Computed values

Q: What does WC give for TaNb3P4 (C2) (remark: doubtful: it includes the strain energy of another functional's geometry)?
A: The E_form is -1.08 eV per atom.

Q: What does GGA-PBE give for La2Ir2I (P63/mmc)?
A: The lattice parameter along the a axis is 4.368 angstrom and the c is 17.74 angstrom.

Task: estimate the revPBE+D3(BJ) result for a neutral O vacancy (site 2 of 5) in Bi2Se3O10 (C2/c) (30-atom cell, from the pure elements) (remark: doubtful: it includes the strain energy of another functional's geometry).
Answer: formation energy E_f 0.74 eV

Q: What does GGA-PBEsol give for a neutral N vacancy (site 3 of 4) in InGa3N4 (P3m1) (32-atom cell, from the pure elements)?
A: The formation energy E_f is 3.40 eV.

Task: estimate the r²SCAN result for a neutral phosphorus self-interstitial in AlIn6PAs6 (P1) (28-atom cell).
Answer: maximum host-atom displacement Δr_max 0.936 angstrom

Q: What does GGA-PBEsol give for substitutional gallium on the germanium site in Al2YGe2 (P-3m1) (1 in 12)?
A: The ΔE_sub is 0.07 eV.

Task: estimate the r²SCAN result for the (110) surface of L21 InCu2Sc (4.5 Å film).
Answer: calculated Eg 0.00 eV

Q: What does WC give for the (0001) surface of Ir2Co (P-3m1) (6.4 Å film) (remark: doubtful)?
A: The magnetic moment is 0.77 μB/atom.

Q: What does GGA-PBE give for PbCd5Se5Te (Cm)?
A: The atomic volume is 32.6 Å3/atom.

Task: estimate the r²SCAN result for Rb6IBr5 (C2/m).
Answer: lattice parameter along the a axis 11.89 angstrom, cell parameter along the b axis 8.376 angstrom, c 9.329 angstrom, density 3.919 g/cc, average distance from each atom to its closest neighbor 3.573 angstrom and average distance from I to its 8 nearest neighbors 3.666 angstrom

Q: What does B3LYP give for MnSc2Se4 (I4_1/amd)?
A: The calculated largest energy gap near the Fermi level is 1.884 eV, the calculated electronic gap between occupied and empty levels is 1.884 eV and the largest on-site spin moment is 4.409 μB.
In experiments on MnSc2Se4 (Fd-3m), the ordered moment is 3.57 μB (for Mn, 1.25 K, neutron powder diffraction).

Q: What does PET-OMAD-S (machine-learned potential) give for the (10-10) surface of ordered W0.5Mo0.5Si (P-3m1) (8.1 Å film)?
A: The specific surface energy is 2.31 J/m^2.